Computed values

| Formula | Symmetry | Case | Theory | Result | observed |
|---|---|---|---|---|---|
| silica | #82 | - | HSE06@PBE | theoretical min. direct gap 7.430 eV | SiO2 (P42/mnm): optical gap = 8.75 eV (single crystal, 290 K, optical absorption threshold) |
| rhombohedral aluminum carbide | #166 | neutral native C interstitial (C$_\text{i}$), 28-atom host supercell | LDA | largest host-atom relaxation distance 0.672 Å | - |
| In$_3$PSb$_2$ | #119 | (100) slab, t$_{film}$ = 9.1 Å | PBE | mean NN distance 2.716 Å; slab thickness between the outermost nuclei 7.538 Å; shortest interatomic distance 2.551 Å | - |
| Ga$_2$AlP$_3$ (gallium aluminum phosphide) | #119 | - | PET-OMAD-S+D3(BJ) (machine-learned potential) | volume per atom 19.7 Å³ per atom | - |